| Formula | Space group | System | Functional | Calculated band gap [eV] | lab value |
|---|---|---|---|---|---|
| AuBe5-type ZrNi5 | F-43m | - | r2SCAN | 0.00 | band gap 0 eV (AuBe5 type, a metal, no gap) |
| monoclinic GeSiSe3 | #12 | - | HSE06 | 1.42 | - |
| antifluorite sodium sulphide | #225 | - | HSE06 | 3.61 | - |
| trigonal Au3PSe4 | #164 | - | DD-r2SCANH with spin-orbit coupling | 2.21 | - |
| monoclinic Sn2Zn2As3N | #5 | - | r2SCAN | 0.00 | - |
| triclinic InSbO4·H2O | #2 | - | HSE06 | 3.27 | - |
| monoclinic Ca7Sr6H26 | #12 | - | HSE06 | 2.97 | - |
| tetragonal NbBO4 | #141 | start: HSE06 | G0W0 from HSE06 with spin-orbit coupling | 4.76 | - |
| trigonal Cu3CsO2 | #164 | - | HSE06 | 2.79 | - |
| cubic BiLiCs2F6 | #225 | - | HSE06 | 6.27 | - |
| Ca2SCl2 | P-3m1 | - | HSE06 | 4.85 | - |
| monoclinic Ca2Si5N8 | #9 | - | r2SCAN+rVV10 | 3.73 | band gap 4.96 eV (monoclinic, powder, diffuse reflection spectroscopy) |
| rhombohedral La4Ba3O9 | #146 | - | HSE06 | 4.38 | - |
| Si2Se | Cmcm | - | r2SCANh | 0.59 | - |
| monoclinic Sb2Se3O10 | #15 | - | GW (G0W0 from r2SCAN) | 6.05 | - |
| orthorhombic zirconium pyrophosphate | #58 | - | G0W0 with spin-orbit coupling | 7.69 | - |